{"formula": "ZrHf₃N₄", "sg": "No. 47", "xc": "DFT-PBEsol", "remark": "without LO-TO splitting", "top optical phonon [cm-1]": 543}
{"formula": "AlGa₄ScSb₆", "sg": "No. 156", "xc": "DFT-r2SCAN", "remark": "without LO-TO splitting", "top optical phonon [cm-1]": 318}
{"formula": "Zn₄BeMgTe₆", "sg": "No. 156", "xc": "DFT-PBEsol", "remark": "without LO-TO splitting", "top optical phonon [cm-1]": 468}
{"formula": "LiAgPbF6", "sg": "P312", "xc": "DFT-PBEsol", "remark": "without LO-TO splitting", "top optical phonon [cm-1]": 446}
{"formula": "bismuth oxyiodide (BiOI)", "sg": "No. 12", "xc": "r2SCAN+D3(BJ)", "remark": "without LO-TO splitting", "top optical phonon [cm-1]": 522}
{"formula": "Ag₂Au₃", "sg": "No. 139", "xc": "DFT-r2SCAN", "remark": "without LO-TO splitting", "top optical phonon [cm-1]": 149}
{"formula": "GaZnAuTi", "sg": "No. 47", "xc": "PET-OMAD-S (machine-learned potential)", "remark": "without LO-TO splitting", "top optical phonon [cm-1]": 264}
{"formula": "orthorhombic copper germanate", "sg": "No. 51", "case": "(001)-plane biaxial strain: +1%, cell clamped out of plane", "xc": "HSE06+D3(BJ)", "remark": "not the ground state; without LO-TO splitting", "top optical phonon [cm-1]": 898, "observed": "unstrained CuGeO3 (orthorhombic, non-dimerized, Pmma): highest zone-centre phonon = 890.9 cm⁻¹ (single crystal, inelastic neutron scattering)"}